{"compound": "ordered Mg0.5Zn0.5O", "space_group": "P3m1", "method": "PBEsol", "calculated smallest direct gap [eV]": 1.726, "experiment": "Mg0.5Zn0.5O (alloy, P63mc): band gap = 4.5 eV (film)"}
{"compound": "Sc2InN3", "space_group": "I4/mmm", "system": "-2.25% uniaxial strain along [001]", "method": "SevenNet-0 (machine-learned potential)", "volume [Å³ per atom]": 11.9}
{"compound": "BiIn", "space_group": "P63/mmc", "method": "r2SCAN", "formation energy [eV per atom]": 0.05}
{"compound": "Pb3Si3N8", "space_group": "C2", "method": "AM05", "remark": "doubtful", "density of states within about 0.4 eV of the Fermi level [states/eV per atom]": 0.046}
{"compound": "FeNbO4", "space_group": "Cmmm", "system": "+2% biaxial strain in the (001) plane", "method": "PBEsol", "remark": "not the ground state", "largest spin moment on one atom [μB]": 3.732, "energy relative to the unstrained cell [meV/atom]": 8.732, "mean in-plane stress, positive in tension [GPa]": 6.191}
{"compound": "Ga2AgAu", "space_group": "Fm-3m", "system": "12 GPa", "method": "r²SCAN+D3(BJ)", "density of states within about 0.2 eV of the Fermi level [states/eV per atom]": 0.352, "mean Fermi velocity [10⁵ m/s]": 10.98}
{"compound": "PbSiAs2", "space_group": "R3m", "method": "PBE", "density of states within about 0.2 eV of the Fermi level [states/eV per atom]": 0.168, "mean Fermi velocity [10⁵ m/s]": 3.593}
{"compound": "Cd3F2Br4", "space_group": "I4/mmm", "method": "PET-MAD-S 1.6 (machine-learned potential)", "remark": "without LO-TO splitting", "highest zone-center phonon frequency [cm⁻¹]": 509}
{"compound": "ordered Hg0.375Zn0.625O", "space_group": "Pm", "method": "r2SCAN", "calculated band gap [eV]": 0.00}
{"compound": "SbOF", "space_group": "Pna21", "method": "PBE+D3(BJ)", "remark": "without LO-TO splitting", "highest zone-center phonon frequency [cm⁻¹]": 672}
{"compound": "Pb3Cd3S5Se", "space_group": "P3m1", "method": "PBE", "hole mass (harmonic mean over directions) [m_e]": 1.290}
{"compound": "Sn2PdAgPt4", "space_group": "R3m", "method": "PBEsol", "formation energy [eV per atom]": -0.24}